| crystal | symmetry | system | theory | remark | result | expt. |
|---|---|---|---|---|---|---|
| orthorhombic intermetallic Ta5W | Cmmm | (010)-oriented surface, 6.9 Å film | hybrid DFT (HSE06) | - | mean density of states in a window of roughly ±0.2 eV centred on EF 0.982 states/eV per atom | - |
| monoclinic Y3CoTe (yttrium cobalt telluride) | P21/m | (010)-oriented surface, 5.8 Å film | PBEsol+DMFT | - | maximum long-time d-shell magnetic moment in the paramagnetic phase 0.106 Bohr magnetons; largest instantaneous d-shell magnetic moment 1.417 Bohr magnetons; mass enhancement m*/m 1.062 | - |
| hexagonal Ca3NiIn3Ge2 (calcium nickel indium germanide) | P-62m | (10-10)-oriented surface, 6.3 Å film | SG4 | doubtful: it includes the strain energy of another functional's geometry | surface energy 1.09 J/m^2 | - |
| Mo2S3Te | Pmm2 | neutral H interstitial, 24-atom cell | hybrid DFT (HSE06) | doubtful | computed maximum gap around the Fermi energy 0.392 eV | - |
| trigonal MoCo3Si5 (molybdenum cobalt silicide) | P3m1 | (11-20)-oriented surface, 7.5 Å film | DFT (r2SCAN) | doubtful: the k-mesh, or the interpolation on it, may be too coarse | vacuum work function 4.87 eV | - |
| chalcopyrite copper indium ditelluride | - | Ni on the Cu site (Ni_Cu), 1 in 10 | DFT-PBEsol | - | computed HOMO-LUMO gap 0.000 eV | - |
| NaMg2AlS4 | I-42m | - | hybrid DFT (HSE06) | - | computed band gap 4.46 eV | - |
| TiAg2Cu3Al4 | Cm | - | TM | - | mean density of states in a window of roughly ±0.4 eV centred on EF 0.509 states/eV per atom | - |
| hexagonal intermetallic BaAuSn | P63/mmc | (11-20)-oriented surface, 9.4 Å film | MACE-MPA-0 (machine-learned potential) | - | surface energy 0.57 J/m^2 | - |
| tetragonal CsCaHCl2 | P4/mmm | - | hybrid DFT (HSE06) | - | arithmetic mean of the Voigt and Reuss shear moduli 15.62 GPa; VRH-averaged elastic modulus E 38.87 GPa; C11 56.26 GPa; C12 10.71 GPa; C13 13.13 GPa; C33 42.59 GPa | - |
| trigonal YAgS2 (yttrium silver sulfide) | P3m1 | (11-20)-oriented surface, 10.0 Å film | DFT-PBEsol | - | computed band gap 1.84 eV | - |
| monoclinic intermetallic W2Mo8Cr | C2/m | (100)-oriented surface, 7.6 Å film | BEEF-vdW | - | vacuum work function 4.45 eV | - |
| tetragonal CuAgB2S4 | I-4 | - | HLE17 | - | electron effective mass m* 0.58 m₀ | - |
| monoclinic intermetallic V4Mo5 | C2/m | - | DFT-PBEsol | - | heat of formation -0.13 eV atom⁻¹ | - |
| ordered GaTe0.375Se0.625 | - | two-dimensional structure | hybrid DFT (HSE06) | - | computed maximum gap around the Fermi energy 2.334 eV; computed HOMO-LUMO gap 2.334 eV | - |
| Li3TaO4 | C2/m | neutral Ta vacancy, 48-atom cell | hybrid DFT (HSE06) | doubtful | computed maximum gap around the Fermi energy 1.808 eV | undoped Li3TaO4 (alloy, Fm-3m): band gap 4.65 eV |
| trigonal NbTi2SiC4 | P3m1 | - | DFT-PBEsol | - | lowest optical-branch frequency at the BZ center (negative for an imaginary mode) 88.05 1/cm | - |
| cubic intermetallic NbCr | Pm-3m | neutral missing Nb atom (v_Nb), 32-atom cell, Cr-rich | DFT-PBEsol | - | E_form 4.79 eV | - |
| Ca2AsH | P4/nmm | (100) surface, 8.7 Å film | PBEsol+D4+SOC | - | computed smallest direct gap 1.358 eV | - |
| Mg2CdSe2Te | Cmc21 | (100) surface, 13.0 Å film | HSEsol | - | computed band gap 2.99 eV | - |
| cubic Laves phase TiCr2 | - | Rh on the Ti site (Rh_Ti), 1 in 8 | v2-sregTM | - | mean density of states in a window of roughly ±0.4 eV centred on EF 0.867 states/eV per atom | - |
| hexagonal intermetallic Ni3Zn4 | P63/m | Au on the Zn site (Au_Zn) (next to 9 Ni and 3 Zn), 1 in 16 | hybrid DFT (HSE06) | - | mean density of states in a window of roughly ±0.4 eV centred on EF 0.371 states/eV per atom | - |
| trigonal Sn4PtS2Se8 | P3m1 | neutral Sn antisite on the S site (Sn_S) (next to 3 Pt), 45-atom cell, from the pure elements | MACE-MPA-0 (machine-learned potential) | doubtful: it includes the strain energy of another functional's geometry | E_form -0.13 eV | - |
| LaCoNiP2 | I-4m2 | - | DFT (r2SCAN) | - | lattice parameter a 3.808 Å; c lattice constant 11.12 Å; crystal density 6.557 g cm⁻³; average distance from each atom to its closest neighbor 2.416 Å; minimum atomic pair distance r_min 2.235 Å | - |
| tetragonal intermetallic ZrNb2Al | P4/mmm | In on the Al site (In_Al), 1 in 8 | DFT-PBEsol | - | substitution energy E_sub 0.39 eV | - |
| rhombohedral ordered Ga0.75Al0.25As | R3m | Pb on the Al site (Pb_Al) (site 2 of 2), 1 in 6 | DFT (r2SCAN) | doubtful | net μ_spin per cell 0.368 Bohr magnetons; highest spin moment of any atom 0.038 Bohr magnetons | - |
| In2GaP2Sb | I-4m2 | (100) surface, 4.2 Å film | DFT (LDA) | - | CBM depth below vacuum 4.26 eV | - |
| ScCu9In2 | C2/m | neutral Cu vacancy (site 3 of 3), 36-atom cell, from the pure elements | r2SCAN+rVV10+SOC | doubtful: it includes the strain energy of another functional's geometry | E_form 1.13 eV | - |
| tetragonal ordered CaZn2In1.5Ga0.5 | P-4m2 | neutral Ca antisite on the In site (Ca_In) (5-fold site), 30-atom cell | DFT (r2SCAN) | doubtful: a reported test of magnetic order or of stability may not show what is said of it | average outward breathing displacement of the defect's nearest neighbours 0.313 Å; largest displacement of a host atom 1.741 Å | - |
| orthorhombic Ba2WO5 (barium tungsten oxide) | Pnma | Sc on the W site (Sc_W), 1 in 4 | DFT-PBEsol | - | net μ_spin per cell 3 Bohr magnetons; highest spin moment of any atom 0.740 Bohr magnetons | - |
| alpha-TeVO4 | - | - | r2SCAN+D3(BJ)-ATM | doubtful | computed maximum gap around the Fermi energy 1.011 eV | - |
| tetragonal intermetallic Ti2ZnGa | P4/mmm | neutral Ga antisite on the Ti site (Ga_Ti), 32-atom cell | r2SCAN+D3(BJ)-ATM | - | mean density of states in a window of roughly ±0.4 eV centred on EF 0.732 states/eV per atom | - |